compound & space group & case & functional & result & observed \\
\hline
cubic SrF$_2$ & Fm$\bar{3}$m, cubic & no spin & r2SCAN & enthalpy of formation -4.25 eV per atom & SrF2 (cubic, Fm-3m): formation enthalpy = -1217.1 kJ/mol (298 K) \\
GeSi3O8 & P3221 & interstitial C & the study of a defect (r2SCAN, against HSE06's band edges) & defect formation energy (DFE) with E$_F$ at the center of the band gap, under defect-favoring growth conditions 4.06 eV; interstitial E$_f$ at E$_F$ = E$_g$/2 (elemental chemical potential) 4.06 eV & - \\
K$_3$PS$_4$ & Pnma, orthorhombic & - & r2SCAN & total (electronic + ionic) dielectric constant ε$_0$ for screening of a point charge 7.5 & - \\
D03 Fe$_3$Co & - & - & r2SCAN & density ρ 8.25 g/cc; energy relative to the most stable decomposition products 17 meV atom⁻¹; energy of cohesion 4.79 eV per atom; N(E$_F$) 0.32 per eV per atom & - \\
Na2Se2O7 & P-1 & - & G₀W₀@r2SCAN, before the exciton & calculated G₀W₀ quasiparticle gap (excitonic effects neglected) 6.80 eV & - \\
half-Heusler LuNiSb & - & temperature: 300 & r2SCAN & largest principal value of the r2SCAN BTE lattice thermal conductivity tensor at 300 K 11.21 W/m-K; directionally averaged lattice thermal conductivity κ$_l$ at 300 K for a monoisotopic composition (Peierls–Boltzmann equation, r2SCAN) 11.43 W/m-K; four-phonon contribution to the total scattering rate of heat-carrying phonons at 300 K (BTE, r2SCAN) 5.8 %; Λ at κ$_{cum}$/κ$_L$ = 0.5 (r2SCAN phonon BTE, 300 K) 51.9 nm; lattice thermal conductivity along the a axis at 300 K from the Boltzmann transport equation with r2SCAN 11.21 W/m-K; r2SCAN lattice thermal conductivity κ$_L$ in the b direction at 300 K from the phonon Boltzmann equation 11.21 W/m-K & thermal conductivity = 5.9 W/(m K) (polycrystal, 300 K, less the electrons' part, laser flash) \\
Rb$_2$In$_2$B$_2$P$_4$O$_{16}$(OH)$_2$ & P$\bar{1}$, triclinic & - & QSGW & smallest direct gap from quasiparticle self-consistent GW 9.39 eV & - \\
Cu$_2$BeGeSe$_4$ & I$\bar{4}$, tetragonal & - & r2SCAN & enthalpy of formation -0.46 eV per atom & - \\
Zr2Mn3Ni & P63/mmc & - & r2SCAN & site magnetic moment (max.) 3.29 μB; net magnetization 0.94 T; absolute spin polarisation at the Fermi level 51 %; energy of the lowest non-ferromagnetic order relative to the ferromagnetic state 22 meV per magnetic atom & - \\
Ag2In2Se3S & C2 & Pt on In's site & the study of a defect (r2SCAN+rVV10, against HSE06's band edges) & defect formation energy (DFE) with E$_F$ at the center of the band gap, under defect-favoring growth conditions 2.17 eV & - \\
ZnGaGeAs3 & Cm & - & HSE06 & calculated smallest direct gap 0.71 eV; calculated band-gap energy (incl. SOC) 0.58 eV & - \\
(101) ramsdellite TiO$_2$ surface & Pnma, orthorhombic & - & r2SCAN+U & valence band maximum below the vacuum level 7.89 eV & TiO2 (I41/amd): ionisation energy = 8.07 eV ((101) face, photoelectron spectroscopy) \\